Computed values

## CaPbSr [Pnma], shear strain of +1.2% between the [010] and [001] directions
mBJ results
computed Eg^dir: 0.667 eV

## AgAuCo₄Zr₆ [I4/mmm]
r2SCAN meta-GGA results
electronic DOS in a window of about ±0.4 eV centered on the Fermi energy: 1.090 states/eV per atom

## C₄MgN₈Sn₃ [R3̄m]
DFT-LDA results
remark: doubtful: it includes the strain energy of another functional's geometry
E_form: -0.11 eV/atom

## AgNa₂PS₄ [I4̄], fixed Na₂AgAsS₄ cell
LAK results
computed E_gap: 2.40 eV

## Ba₂LaO₆Ta [R3̄], ε_[11̄00] = -0.75%, uniaxial
BEEF-vdW results
remark: doubtful
mh* (harmonic average over directions): 2.062 m_e

## Cu₂MnS₄Ti [Fmm2]
r2SCAN meta-GGA results
Hill shear modulus: 20.74 GPa
Young's modulus (Voigt–Reuss–Hill average): 57.20 GPa
max. Γ phonon freq. (computed cell): 424.7 1/cm
maximum local spin moment: 4.264 μB
Poisson's ratio (Hill): 0.379
longitudinal sound speed in the polycrystalline material: 5.250 km s⁻¹

## Al₂Co₃Ti₂ [R3m]
vdW-DF-cx results
remark: doubtful: it includes the strain energy of another functional's geometry
E_form: -0.14 eV/atom

## NbWIr6 [P-3m1]
DFT (PBEsol) results
electronic DOS in a window of about ±0.4 eV centered on the Fermi energy: 0.476 states/eV per atom

## YOBr [P4/nmm]
rev-vdW-DF2 results
computed Eg^dir: 4.286 eV

## CoNiTi₂ [I4/mmm]
DFT (PBEsol) results
ρ_calc: 6.875 g/cm³
mean nearest-neighbour distance: 2.490 angstrom
lattice parameter along the a axis: 3.692 angstrom
lattice parameter c: 15.13 angstrom
⟨dNN⟩ (Ni site, 4-fold coordination): 2.563 angstrom

## Al₅As₃PSb [Imm2], Imm2 configuration, 20% heteroatomic pairs
HSE06 hybrid DFT results
mean atomic volume: 23.6 A^3/atom

## BaCa₂MgO₈SiSn [P3]
r2SCAN meta-GGA results
mean atomic volume: 13.5 A^3/atom

## AsSbTe₃ [C2/m]
r²SCAN+D3(BJ) results
⟨dNN⟩ (Sb site, 6-fold coordination): 3.035 angstrom

## OsPt₃Si₄Y₂ [P4̄m2], (001)-plane biaxial strain: -2.4%
r2SCAN meta-GGA results
mean atomic volume: 16.5 A^3/atom

## Ta2RhPt [Cmmm]
TM results
mean atomic volume: 15.8 A^3/atom

## HfGe₂ (hafnium digermanide) [Cmcm], ε_[100] = +1.5%, uniaxial
r2SCAN meta-GGA results
mean atomic volume: 17.8 A^3/atom
measured: unstrained HfGe2 (Cmcm): volume 18.03 Å³/atom (diffraction)

## Li₂NaRh₃Te₆ [R3̄]
MACE-MPA-0+D3(BJ) (machine-learned potential) results
remark: without LO-TO splitting
highest optical phonon frequency at Γ: 244 1/cm

## CSe₂ (carbon diselenide) [P4₂/mnm], 0.5 GPa
HSE06+D3 results
mean atomic volume: 31.4 A^3/atom

## Co₂Cu₃IrRh₂ [Fmmm]
DFT (PBEsol) results
mean atomic volume: 12.2 A^3/atom

## In₅N₂Sb₃ [Imm2]
MS1 results
electronic DOS in a window of about ±0.2 eV centered on the Fermi energy: 0.243 states/eV per atom

## LaCrO3 [R-3c], -3% biaxial strain in the (10-10) plane
mBJ results
computed E_gap: 3.01 eV
measured: unstrained LaCrO3 (orthorhombic, Pnma): optical gap 3.4 eV (optical measurement)

## Ca₂CrIO₃ [P4/nmm]
LDA+U results
remark: doubtful
mh* (harmonic average over directions): 2.825 m_e

## CHg₂ [Fm3̄m]
sX-LDA results
computed E_gap: 0.00 eV

## Ge₂Sb₂Se₅ [Cm], ε_[100] = +0.5%, uniaxial
SOGGA results
mean atomic volume: 24.6 A^3/atom

## Al₂LaO₆Sc [P3̄m1]
DFT (PBEsol) results
lowest photon energy hν with α ≥ 10 μm⁻¹: 4.199 eV
589 nm reflectivity: 13.33 %
real part of the complex refractive index at 589 nm: 2.150
optical constant k at λ = 589 nm: 0.000
real part of the complex refractive index at 193 nm: 2.519
optical constant k at λ = 193 nm: 1.009

## Cs2FeBrF6 [I4/mmm]
rMS-RPBEl results
net magnetization: 0.30 μ_B/atom

## LaNdBiO2 [P4/mmm]
MACE-MPA-0 (machine-learned potential) results
E_form: -2.75 eV/atom

## LiMoPO [Pmma], +1.2% biaxial strain in the (100) plane
revTPSS results
electronic DOS in a window of about ±0.2 eV centered on the Fermi energy: 0.627 states/eV per atom

## CoCu₂IrPt₂ [C2/m]
DFT (PBEsol) results
mean atomic volume: 13.2 A^3/atom

## B₂Co₂Fe [P4/mbm]
SevenNet-0 (machine-learned potential) results
mean atomic volume: 8.6 A^3/atom

## Au₂HgS₂SnTe₂ [Fmm2], fixed Ag₂HgSnS₂Te₂ cell
TASK results
computed E_gap: 0.17 eV

## La₂Ni₃Pt [R3̄m]
DFT (PBEsol) results
bulk modulus: 129 GPa